crystal; space group; system; experiment; theory; remark; result
MgP₂TiS₆; -; 2D form; -; HSEsol; not the ground state; net moment 0.20 μB per atom
hexagonal Pd₆Ge₂Si; P6̄2m; +2.4% (0001) biaxial strain; -; GGA-PBE; -; strain normal to the (0001) plane -4.067 %
triclinic ordered Ge₀.₅Si₀.₅O₂; P1; ordered, space group C2, 75% unlike pairs; -; rigid-ion Morse (force field); -; volume 17.6 Å³ per atom
monoclinic CdZn₂SeTe₂; Cm; -2.4% (010) biaxial strain; -; r²SCAN; -; "lattice constant a 13.99 Å; lattice constant b 4.392 Å; lattice constant c 5.965 Å; density 5.766 g/cm³; mean distance to the nearest neighbour 2.534 Å; shortest distance from Se to its first shell of neighbours 2.425 Å"
AlSb; F-43m; on the lattice of GaSb; -; GGA-PBE; -; "mean distance to the nearest neighbour 2.692 Å; mean distance from the Al site to its 4 nearest neighbours 2.692 Å"
rhombohedral AlInO₃; R3̄c; constrained to the ScInO₃ lattice; -; GGA-PBEsol; -; hole mass (harmonic mean over directions) 0.484 m_e
orthorhombic Cd₄Pd₃AuPb₄; C222; -; -; r²SCAN; -; density of states within about 0.4 eV of the Fermi level 0.400 states/eV per atom
rhombohedral ordered Sn₀.₂₅Si₀.₇₅; R3m; uniaxial strain ε = +1.5% along [112̄0]; -; r²SCAN; -; lowest optical phonon at the zone centre (negative if imaginary) 82.13 cm⁻¹
tetragonal YSc₂GaN₄; I4/mmm; -; -; GGA-PBEsol; -; mean electron mass 0.27 electron masses
rhombohedral ordered ZnSn₀.₅Si₀.₅O₃; R3; -; -; rigid-ion Morse (force field); -; bulk modulus 159 GPa
triclinic Hf₃Se₂S₄; P1̄; -; -; WC; -; hole mass (harmonic mean over directions) 0.702 m_e
hexagonal hafnium nitride; P6₃/mmc; pressure: 5 GPa, input structure: P63/mmc; HfN (Fm-3m) at ambient pressure: volume = 11.53 Å³/atom (diffraction); GGA-PBEsol; -; volume 11.1 Å³ per atom
HfTi3Si4; Pm; +1% biaxial strain in the (001) plane; -; SevenNet-0 (machine-learned potential); -; volume 15.7 Å³ per atom
tetragonal ordered RuCoZnSi₀.₅Ge₀.₅; P4̄m2; +4.5% shear deformation between [100] and [001]; -; GGA-PBEsol; doubtful; density of states within about 0.2 eV of the Fermi level 0.390 states/eV per atom
hexagonal Mn₅Si₃; P6₃/mcm; constrained to the Nb₅Si₃ lattice; -; optB86b-vdW; -; net moment 1.77 μB per atom
rhombohedral Y₃AlO₆; R3; -; -; GGA-PBEsol; doubtful; hole mass (harmonic mean over directions) 2.142 m_e
anatase-type SnO2; I41/amd; -; -; rigid-ion Morse (force field); -; energy relative to the P6222 structure -422.2 meV/atom
monoclinic ordered Hg₀.₅Zn₀.₅S₀.₂₅Te₀.₇₅; Pm; -; -; PET-OMAD-S (machine-learned potential); without LO-TO splitting; top optical phonon 242 cm⁻¹
monoclinic GaPS₂Te₂; C2; -; -; PBE+D3(BJ); -; mean distance from the Ga site to its 2 nearest neighbours 2.350 Å
cubic AgBi₃; Pm3̄m; -; -; MACE-MPA-0 (machine-learned potential); -; energy of formation 0.14 eV per atom
monoclinic HfTaO₄; P2₁/c; -; -; GGA-PBE; -; "density 9.459 g/cm³; mean distance to the nearest neighbour 2.052 Å; lattice constant a 5.783 Å; lattice constant b 4.850 Å; lattice constant c 5.834 Å; β of the conventional cell 114.7 °"
Na2InScF6; Fm-3m; -; -; PET-MAD-S 1.6 (machine-learned potential); -; energy of formation -3.03 eV per atom
monoclinic AgLi₇O₄; Cm; -; -; GGA-PBEsol; -; mean distance from the Ag site to its 10 nearest neighbours 2.450 Å
ordered WSe₁.₅S₀.₅; -; 2D form; -; GGA-PBE; -; hole mass (harmonic mean over directions) 0.441 m_e